* LaPO4 (lanthanum phosphate) (P21/c, no. 14): PBE+D3 high-frequency dielectric constant 3.57
* green phase Gd211: B3LYP high-frequency dielectric constant 4.33
* Bi2O2Se (bismuth oxyselenide) (I4/mmm, no. 139): PBE0 high-frequency dielectric constant 10.1; vs expt.: electronic permittivity 13.3 (single crystal, in the basal plane, infrared reflectivity fit)
* BiMn2O5 (Pbam): RPBE high-frequency dielectric constant 8.99
* BeTe (beryllium telluride) (F-43m, no. 216): PBE0 high-frequency dielectric constant 6.73; vs expt.: electronic permittivity 6.9
* cubic boron phosphide: BLYP high-frequency dielectric constant 8.81; vs expt.: electronic permittivity 8.6 (zincblende)
* rock-salt NaCl (Fm-3m): r²SCANh high-frequency dielectric constant 2.38; vs expt.: electronic permittivity 2.25 (cubic)
* B1 barium oxide: HSEsol high-frequency dielectric constant 3.73; vs expt.: electronic permittivity 3.9 (square of refractive index)
* powellite (calcium molybdate): r²SCAN+D3 high-frequency dielectric constant 3.79
* rock-salt lithium hydride: DFT (PBEsol) high-frequency dielectric constant 4.69; vs expt.: electronic permittivity 3.61
* CuN3 (copper(I) azide) (I41/a, no. 88): BLYP high-frequency dielectric constant 1.75
* cubic barium zirconate (Pm-3m, no. 221): r²SCAN0 high-frequency dielectric constant 4.04; vs expt.: electronic permittivity 4